DFT results

WMoC2 (space group Pmm2)
functional: PBEsol
E_form: -0.24 eV per atom

MnRh₂ (space group C2/m, No. 12), constrained to the MnPd₂ lattice
functional: BEEF-vdW
DOS near EF (about ±0.2 eV): 1.316 states/eV per atom
spin polarization near EF: 37.94 %
max. atomic spin moment ms: 3.643 Bohr magnetons

hcp iron
functional: HSE06
atomic volume: 9.6 Å³/atom
experiment: Fe (Im-3m): volume = 11.78 Å³/atom (diffraction)

MnRhPtAl (space group F-43m)
functional: MS0
atomic volume: 13.9 Å³/atom